formula & space group & case & experiment & functional & remark & result \\
\hline
wolframite-type zinc tungstate & - & -2% biaxial strain in the (010) plane & - & hybrid DFT (HSE06) & - & maximum first-shell bond length around oxygen 2.132 Å; strain perpendicular to the (010) plane 2.321 % \\
SnPt2S2Se4 & P3m1 & +2.4% uniaxial strain along [1-100], other dimensions held & - & vdW-DF & - & DOS within ~0.2 eV of EF 0.113 states/eV per atom \\
CdPbSTe & R3m & - & - & SCAN & - & directionally averaged hole effective mass (harmonic mean) 0.339 m_0 \\
Sr3Zn & P4/mmm & - & - & DFT-PBEsol & - & mean atomic volume 39.3 Å^3/atom \\
titanite-type CaGe2O5 & C2/c & - & - & mBJ & - & CBM effective mass 0.43 m_0 \\
MoRh & P4/mmm & -2.4% biaxial strain in the (001) plane & - & PET-OMat-S (machine-learned potential) & - & mean atomic volume 14.3 Å^3/atom \\
cubic CsPbCl3 & Pm-3m & - & shear modulus = 5.67 GPa (cubic perovskite, 323 K, Hill average of single-crystal constants, pulse ultrasonic elastic constants), C44 = 5.04 GPa (by ultrasound) & DFT (r2SCAN) & - & modulus of rigidity (Hill average) 10.56 GPa; Young's modulus E in the Hill approximation 27.79 GPa; elastic modulus C11 58.46 GPa; elastic modulus C12 8.40 GPa; elastic modulus C44 5.40 GPa \\
AlCoMnTa & F-43m & +1.6% biaxial strain in the (110) plane & - & GAM & - & strain energy 8.102 meV atom⁻¹; direction-averaged in-plane stress σip (positive for tension) 6.539 GPa \\
brownmillerite In2Sr2O5 & Ima2 & - & - & DFT (r2SCAN) & - & calculated electronic band gap 1.45 eV \\
NiRuZr4 & P4/mmm & - & - & PET-OMat-S (machine-learned potential) & - & compression modulus 123 GPa \\
Mo7Mn & P4/mmm & - & - & DFT (r2SCAN) & - & total magnetic moment per atom 0.27 Bohr magnetons per atom \\
RhSbS & Pmn21 & - & - & BEEF-vdW & - & enthalpy of formation -0.54 eV atom⁻¹ \\
ZnCd5SSe5 & P3m1 & -3% biaxial strain in the (0001) plane & - & DFT-PBEsol & doubtful: two programs disagree under PBEsol & strain energy 13.51 meV atom⁻¹ \\
ordered Ga0.5Al0.5Sb & P-4m2 & P-4m2 order with 67% unlike pairs & - & hybrid DFT (HSE06) & - & mean atomic volume 29.1 Å^3/atom \\
Rb2K2HgP2 & R-3m & - & - & DFT-PBEsol & doubtful & static k value 8.8 \\
Al2CoPt2MnTi2 & P-4m2 & - & - & hybrid DFT (HSE06) & - & calculated electronic band gap 0.00 eV \\
Sc2SbSe & R-3m & -2.4% biaxial strain in the (11-20) plane & - & DFT (r2SCAN) & - & mean atomic volume 22.2 Å^3/atom \\
Zn3Cu2PdSc2Hf & Amm2 & -0.75% biaxial strain in the (001) plane & - & DFT (r2SCAN) & - & DOS within ~0.2 eV of EF 0.683 states/eV per atom; strain energy 0.650 meV atom⁻¹; direction-averaged in-plane stress σip (positive for tension) -1.018 GPa \\
silicon tetrachloride (SiCl4) & I-43m & at 0.5 GPa & - & r2SCAN+rVV10 & - & directionally averaged hole effective mass (harmonic mean) 1.755 m_0; median photon energy of the optical transitions 10.88 eV \\
Ca4Se3 & R-3m & +1% biaxial strain in the (11-20) plane & - & PET-OMAD-S (machine-learned potential) & - & strain energy 1.242 meV atom⁻¹; direction-averaged in-plane stress σip (positive for tension) 0.732 GPa \\
Mg2Pb3Se5 & R-3m & +2% biaxial strain in the (11-20) plane & - & hybrid DFT (HSE06) & - & a 4.190 Å; lattice constant c 52.76 Å; D_calc 6.740 g cm⁻³; average nearest-neighbour interatomic distance 2.922 Å; shortest bond length from Se to its first coordination sphere 2.786 Å; maximum first-shell bond length around selenium 3.096 Å \\
U2Co3Si & P63/mmc & - & - & DFT (r2SCAN) & - & DOS within ~0.4 eV of EF 0.976 states/eV per atom; spin polarisation in the vicinity of the Fermi level 29.58 %; largest local spin magnetic moment μ_spin 0.947 Bohr magnetons \\
red lead (Pb3O4) & P42/mbc & -2.4% uniaxial strain along [110] & - & DFT-PBEsol & - & CBM effective mass 0.35 m_0 \\
Cd5SSeTe3 & R3m & R3m order with 21% unlike pairs & - & DFT (r2SCAN) & - & D_calc 5.498 g cm⁻³; average nearest-neighbour interatomic distance 2.702 Å; a 4.486 Å; lattice constant c 109.8 Å \\